We ran GGA-PBEsol on Ti9C8As2 [No. 164] and found that its average volume per atom is 11.6 Å³ per atom.

When CaC2 [No. 194] is calculated with HSE06+D3, the average volume per atom is 18.7 Å³ per atom. In the lab, CaC2 (P-1) shows a volume of 16.32 Å³/atom (diffraction).

When Ba35HgO36 [No. 156] is calculated with r²SCAN, the average volume per atom is 20.5 Å³ per atom.

When Cs3Pa3As2P4 [P-3m1] is calculated with r²SCAN, the average volume per atom is 31.8 Å³ per atom.

When Ba3MoO6 [No. 14] is calculated with r²SCAN, the average volume per atom is 16.9 Å³ per atom.

We ran r²SCAN on Pd2CuSb [No. 225] and found that its average volume per atom is 15.7 Å³ per atom.

We ran r2SCAN+D4 on ScTe3 [No. 11] and found that its average volume per atom is 30.2 Å³ per atom.

We ran r²SCAN on TiNbO3 [No. 148] and found that its average volume per atom is 11.0 Å³ per atom.

We ran HSE on Ta2NF7 [C2/m] and found that its average volume per atom is 15.1 Å³ per atom.

We ran r²SCAN on CaMo4Ru45Os6 [No. 187] and found that its average volume per atom is 13.8 Å³ per atom.

When HfMoO4 [No. 14] is calculated with r²SCAN, the average volume per atom is 11.1 Å³ per atom.

We ran HSE06+D3 on CsCuWS4 [I-4] and found that its average volume per atom is 25.1 Å³ per atom.

We ran r²SCAN on BaCaNI [No. 160] and found that its average volume per atom is 27.0 Å³ per atom.

When Cs2ScHfO3N [No. 11] is calculated with r2SCAN+rVV10, the average volume per atom is 19.1 Å³ per atom.

When La2LuZr4S10 [C2/m] is calculated with r²SCAN, the average volume per atom is 21.5 Å³ per atom.

When HfTaNbC3 [No. 156] is calculated with r²SCAN, the average volume per atom is 11.6 Å³ per atom.